Computed values

Hf3Ti3Ge2Si [#189]
functional: DFT (r2SCAN)
cell volume per atom: 17 Å³ per atom

LaIrFeB2 [#119]
functional: DFT (LDA)
cell volume per atom: 14 Å³ per atom

Hf4SiC3 [#194]
functional: DFT (r2SCAN)
cell volume per atom: 14 Å³ per atom

Fe2AgAl3 [#123]
functional: DFT (PBEsol)
cell volume per atom: 13 Å³ per atom

Y4BiS3 [#139]
functional: DFT (r2SCAN)
cell volume per atom: 24 Å³ per atom

CuNbO3 [R-3]
functional: PET-OMat-S (machine-learned potential)
cell volume per atom: 12 Å³ per atom
observed: CuNbO3 (C2/m): volume = 13.54 Å³/atom (diffraction)

VSn2TaTe7Se [#6], at 8 GPa
functional: vdW-DF2
cell volume per atom: 28 Å³ per atom

Ta4V [I4/m]
functional: PET-OMat-S (machine-learned potential)
cell volume per atom: 17 Å³ per atom

HgScAlSe2Te2 [C2]
functional: DFT (PBEsol)
cell volume per atom: 30 Å³ per atom

HfTe5 [Cmcm], -1.5% uniaxial strain along [100]
functional: PET-MAD-S 1.6+D3(BJ) (machine-learned potential)
cell volume per atom: 33 Å³ per atom
observed: unstrained HfTe5 (Cmcm): volume = 32.95 Å³/atom (diffraction)

Ba2CaS3 [P-3m1]
functional: OFR2
cell volume per atom: 28 Å³ per atom

Gd3Al [#99]
functional: DFT (PBEsol)
remark: not the ground state
cell volume per atom: 26 Å³ per atom